Computed values

[RPBE] cubic PbHfO3 (Pm-3m) (remark: without LO-TO splitting): highest zone-center phonon frequency = 528 cm⁻¹
[SevenNet-l3i5 (machine-learned potential)] Zn4Se3Te (P3m1, no. 156): elastic constant C44 = 16.04 GPa, Poisson's ratio (Hill average) = 0.340, longitudinal speed of sound in a polycrystal = 3.846 km/s, transverse speed of sound in a polycrystal = 1.892 km/s, elastic Debye temperature = 215.7 K
[RPBE] FeAl (Pm-3m), -2% uniaxial strain along [001]: density of states within about 0.2 eV of the Fermi level = 1.151 states/eV per atom, mean Fermi velocity = 2.908 10⁵ m/s, spin polarisation near the Fermi level = -78.17 %, largest spin moment on one atom = 0.771 μB, energy relative to the unstrained cell = 2.275 meV/atom, uniaxial stress, positive in tension = -2.805 GPa [measured: unstrained FeAl (Pm-3m): ordered moment = 0 μB (for Fe)]
[MS2] PbBr2, sheet: ionization potential = 7.11 eV
[DFT-PBEsol] YSeH (P-6m2), +1.2% uniaxial strain along [11-20]: computed smallest direct gap = 1.676 eV
[r2SCAN+SOC] Hf5ZrN6 (P-62m), +1.5% uniaxial strain along [0001]: density of states within about 0.4 eV of the Fermi level = 0.265 states/eV per atom
[DFT (LDA)] Li3AuB4C4 (P2/m, no. 10): density of states within about 0.4 eV of the Fermi level = 0.079 states/eV per atom
[PET-MAD-S 1.6 (machine-learned potential)] NbW2Mo3 (C2/m, no. 12): formation energy = -0.03 eV per atom
[DFT-PBE] gallium nitride: volume = 11.8 Å³ per atom [measured: volume = 11.52 Å³/atom (diffraction)]
[DFT-PBE] Mg5Cd2O7 (I4/mmm, no. 139), under biaxial strain of +3% in the (001) plane: computed smallest direct gap = 2.165 eV
[PET-OMat-S (machine-learned potential)] Al4In4Sb5As3 (P3m1, no. 156) (remark: without LO-TO splitting): highest zone-center phonon frequency = 335 cm⁻¹
[DFT-PBE] titanium dioxide (P6_222, no. 180), under biaxial strain of -1% in the (10-10) plane: energy relative to the unstrained cell = 1.223 meV/atom, mean in-plane stress, positive in tension = -0.865 GPa
[SevenNet-l3i5 (machine-learned potential)] CsLiWO4 (F-43m): volume = 22.9 Å³ per atom
[DFT-PBEsol] BaPtGe (P-6m2, no. 187): density = 8.740 g/cm³, mean distance to the nearest neighbour = 2.806 Å, lattice constant a = 4.298 Å, lattice constant c = 4.810 Å, mean distance from the Ge site to its 3 nearest neighbours = 2.481 Å
[DFT-PBEsol] RuO2 (P42/mnm), -3.6% biaxial strain in the (001) plane: lattice constant a = 4.302 Å, lattice constant c = 3.173 Å, density = 7.527 g/cm³, mean distance to the nearest neighbour = 1.887 Å, shortest distance from Ru to its first shell of neighbours = 1.887 Å, longest distance from Ru to its first shell of neighbours = 1.962 Å [measured: unstrained RuO2 (rutile, P42/mnm): a = 4.497, c = 3.105 Å; unstrained RuO2 (tetragonal, P42/mnm): density = 6.97 g/cm³ (relative density)]
[DFT-PBEsol] high-temperature tetragonal La2NiO4: density of states within about 0.2 eV of the Fermi level = 0.258 states/eV per atom, spin polarisation near the Fermi level = -57.31 %, largest spin moment on one atom = 0.366 μB [measured: La2NiO4 (P42/ncm): ordered moment = 1.7 μB (for Ni, roughly)]
[DFT (r2SCAN)] Mo3Ag (Pm-3m): formation energy = 0.45 eV per atom
[PBE+D3(BJ)] WReSe3Te (P3m1, no. 156): density of states within about 0.2 eV of the Fermi level = 0.510 states/eV per atom, spin polarisation near the Fermi level = 18.93 %, largest spin moment on one atom = 0.420 μB
[DFT (r2SCAN)] HfZr2TiSi4 (Pmm2, no. 25): longest distance from Hf to its first shell of neighbours = 3.147 Å
[DFT-PBEsol] SnSi7 (Pm): lattice constant a = 6.482 Å, lattice constant b = 3.916 Å, lattice constant c = 6.805 Å, density = 3.031 g/cm³, mean distance to the nearest neighbour = 2.376 Å, β of the conventional cell = 90.02 °
[DFT (r2SCAN)] Ba3ZrTi2S9 (P4mm, no. 99): volume = 23.6 Å³ per atom
[DFT-PBEsol] W4Nb3 (C2/m, no. 12): density of states within about 0.2 eV of the Fermi level = 0.492 states/eV per atom
[SevenNet-l3i5+D3(BJ) (machine-learned potential)] InAlS3 (Cm, no. 8) (remark: without LO-TO splitting): highest zone-center phonon frequency = 432 cm⁻¹
[DFT (r2SCAN)] Hf3Al3C5 (P63/mmc), +2% biaxial strain in the (10-10) plane: volume = 12.2 Å³ per atom
[DFT-PBE] pyrochlore lanthanum dititanate, under biaxial strain of +1% in the (001) plane: volume = 13.2 Å³ per atom [measured: unstrained La2Ti2O7 (P21): volume = 12.65 Å³/atom (diffraction)]
[PET-MAD-S 1.6 (machine-learned potential)] Na4PNBr2 (P3m1, no. 156): elastic constant C11 = 28.72 GPa, elastic constant C12 = 31.73 GPa, elastic constant C13 = 13.16 GPa, elastic constant C33 = 44.58 GPa, elastic constant C44 = 11.58 GPa
[DFT-PBEsol] TiAgAl (P3m1, no. 156): volume = 16.2 Å³ per atom
[DFT-PBEsol] NbTiO4 (P4/mmm, no. 123), ε_[001] = +0.8%, uniaxial: density of states within about 0.2 eV of the Fermi level = 0.625 states/eV per atom, spin polarisation near the Fermi level = 91.99 %, largest spin moment on one atom = 0.377 μB, energy relative to the unstrained cell = 0.989 meV/atom, uniaxial stress, positive in tension = 4.163 GPa
[GLLB-SC] Li8HfO6 (R-3, no. 148), ε_[0001] = +2%, uniaxial: hole mass (harmonic mean over directions) = 1.735 m_e
[DFT-PBEsol] inverse trirutile iron tellurate, NM calculation: lattice constant a = 4.410 Å, lattice constant c = 8.932 Å, density = 6.410 g/cm³, mean distance to the nearest neighbour = 1.890 Å [measured: Fe2TeO6 (P42/mnm): a = 4.601, c = 9.087 Å (diffraction)]
[MACE-MPA-0 (machine-learned potential)] HgCdSeTe (P3m1, no. 156), at the lattice parameters of HgZnSeTe (remark: without LO-TO splitting): highest zone-center phonon frequency = 169 cm⁻¹
[DFT-PBE] Ti2MoWCN (Imm2, no. 44): longest distance from C to its first shell of neighbours = 2.139 Å